Computed values

formula, space group, system, method, remark, result, measured
Cd2HgS2Se, "P3m1, no. 156", -, PET-OMAD-S (machine-learned potential), -, frequency of the lowest Γ-point optical mode (negative values denote imaginary frequencies) 23.71 cm^-1, -
titanium orthosilicate, "P-42_1m, no. 113", -, rigid-ion Morse (force field), -, K0 259 GPa, -
Ru2Mo, "C2/c, no. 15", -, PBE, -, DOS near EF (about ±0.2 eV) 0.866 states/eV per atom; unscreened plasma energy averaged over polarisation directions 5.588 eV; orientationally averaged ρλ figure of merit 7.684 10⁻¹⁶ Ω m², -
zinc silicon nitride, "R3m, no. 160", under 6 GPa, PBE+D3(BJ), -, dilatation ΔV/V -3.046 %, -
KNa2Cl3, "Immm, no. 71", -, SevenNet-l3i5 (machine-learned potential), -, frequency of the lowest Γ-point optical mode (negative values denote imaginary frequencies) 63.34 cm^-1, -
zinc tin phosphide, "Aem2, no. 39", -, LDA, -, average volume per atom 22 Å^3/atom, -
Bi3SbSe6, -, free-standing 2D crystal, rSCAN, doubtful, E_vac − E_VBM 5.9 eV, -
rhombohedral aluminum carbide, "R-3m, no. 166", -, PBEsol, without LO-TO splitting, highest optical phonon frequency at Γ 857 cm^-1, "highest zone-centre phonon = 864.4 cm⁻¹ (powder, Raman)"